Simulation summary

crystal optics for second-harmonic generation (r²SCAN+rVV10's bands, shifted to HSE06's gap) run on Zn₃Ga₂Si₃N₈ (P4̄), wavelength: 1064 finished: Δn(1064 nm) = 0.019
crystal optics for second-harmonic generation (r²SCAN's bands, shifted to HSE06's gap) run on K₂AgPS₄ (I4̄), wavelength: 1064 finished: Δn(1064 nm) = 0.098, shortest phase-matched second-harmonic wavelength = 472 nm
crystal optics for second-harmonic generation (r²SCAN's bands, shifted to HSE06's gap) run on RbBrO3 (R3m), wavelength: 1064 finished: Δn(1064 nm) = 0.116, shortest phase-matched second-harmonic wavelength = 238 nm
crystal optics for second-harmonic generation (r²SCAN+rVV10's bands, shifted to HSE06's gap) run on CaBeSiO₄ (I4̄), wavelength: 1064 finished: Δn(1064 nm) = 0.012, shortest phase-matched second-harmonic wavelength = 655 nm
crystal optics for second-harmonic generation (r²SCAN+rVV10's bands, shifted to HSE06's gap) run on NaGaSi₂N₄ (I4̄), wavelength: 1064 finished: Δn(1064 nm) = 0.024, shortest phase-matched second-harmonic wavelength = 840 nm
crystal optics for second-harmonic generation (r²SCAN+rVV10's bands, shifted to HSE06's gap) run on LiGaSi₂N₄ (Pmn2₁), wavelength: 1064 finished: Δn(1064 nm) = 0.031, shortest phase-matched second-harmonic wavelength = 559 nm
crystal optics for second-harmonic generation (r²SCAN's bands, shifted to HSE06's gap) run on GaVO₄ (gallium vanadium oxide) (I4̄), wavelength: 1064 finished: Δn(1064 nm) = 0.013
an independent-particle absorption spectrum (r²SCAN+rVV10, shifted to G0W0's gap) run on NaBa₃SiSb (Pmn2₁) finished: Δn(1064 nm) = 0.510, optical constant n at 1064 nm = 3.82, calculated optical absorption edge minus bandgap = 0.04 eV
crystal optics for second-harmonic generation (r²SCAN's bands, shifted to HSE06's gap) run on BN (P6̄m2), wavelength: 1064 finished: Δn(1064 nm) = 0.465, shortest phase-matched second-harmonic wavelength = 221 nm [lab value: BN (hexagonal layered (hBN), P63/mmc): size of the birefringence = 0.9 (single crystal, at 250 nm, optically negative, imaging spectroscopic ellipsometry)]
crystal optics for second-harmonic generation (PBE's bands, shifted to HSE06's gap) run on CaGaSiN₃ (Cc), wavelength: 1064 finished: Δn(1064 nm) = 0.034, shortest phase-matched second-harmonic wavelength = 668 nm
crystal optics for second-harmonic generation (r²SCAN's bands, shifted to HSE06's gap) run on Rb₂KMoO₃F₃ (R3), wavelength: 1064 finished: Δn(1064 nm) = 0.051, shortest phase-matched second-harmonic wavelength = 277 nm
crystal optics for second-harmonic generation (r²SCAN+rVV10's bands, shifted to HSE06's gap) run on Mg₃Ga₂Si₃N₈ (P4̄), wavelength: 1064 finished: Δn(1064 nm) = 0.032, shortest phase-matched second-harmonic wavelength = 618 nm
crystal optics for second-harmonic generation (r²SCAN's bands, shifted to HSE06's gap) run on SrGeN₂ (I4̄2d), wavelength: 1064 finished: Δn(1064 nm) = 0.103, shortest phase-matched second-harmonic wavelength = 442 nm
an independent-particle absorption spectrum (r²SCAN+rVV10, shifted to G0W0's gap) run on NaReP₂ (sodium rhenium phosphide) (P6₃/mmc) finished: Δn(1064 nm) = 1.099, optical constant n at 1064 nm = 3.90, calculated optical absorption edge minus bandgap = 0.05 eV
an independent-particle absorption spectrum (r²SCAN+rVV10, shifted to G0W0's gap) run on ZrSn intermetallic (F4̄3m) finished: Δn(1064 nm) = 0.000, optical constant n at 1064 nm = 4.51, calculated optical absorption edge minus bandgap = 0.03 eV
an independent-particle absorption spectrum (r²SCAN+rVV10, shifted to G0W0's gap) run on monoclinic GeP finished: Δn(1064 nm) = 0.056, optical constant n at 1064 nm = 3.49, calculated optical absorption edge minus bandgap = 0.48 eV